Calculated properties

Cs$_{3}$BN$_{2}$ in Immm was studied in r2SCAN+rVV10, where its heat of formation equals -0.56 eV per atom. LiAuGe in F$\bar{4}$3m was studied in r2SCAN meta-GGA, where its heat of formation equals -0.28 eV per atom. ScOI in P4/nmm was studied in optB86b-vdW, where its heat of formation equals -2.65 eV per atom. Within r2SCAN+rVV10, NaBaGe$_{3}$Te in Cmcm is found to have a heat of formation of -0.59 eV per atom. OsIrAl$_{2}$ in Fm$\bar{3}$m was studied in DFT (PBEsol), where its heat of formation equals -0.68 eV per atom. Within r2SCAN+rVV10, SrB$_{6}$O$_{10}$ in Cm is found to have a heat of formation of -2.68 eV per atom. NaLiTeO$_{4}$ in P2/m was studied in r2SCAN meta-GGA, where its heat of formation equals -1.57 eV per atom. Within r2SCAN meta-GGA, TcP$_{2}$ in Pnnm is found to have a heat of formation of -0.45 eV per atom. Within r2SCAN+rVV10, Zn2P2Se6 in P-31m is found to have a heat of formation of -0.38 eV per atom. AcTcSi in P4/nmm was studied in r2SCAN meta-GGA, where its heat of formation equals -0.54 eV per atom. Zr2HS3Br3 in Cm was studied in r2SCAN+rVV10, where its heat of formation equals -1.39 eV per atom. Within r2SCAN+U+rVV10, NaCrO$_{2}$ in I4$_{1}$/amd is found to have a heat of formation of -2.06 eV per atom. As measured, NaCrO2 (R-3m) has a formation enthalpy of -876.5 kJ/mol (298 K, Kubaschewski's thermochemical tables).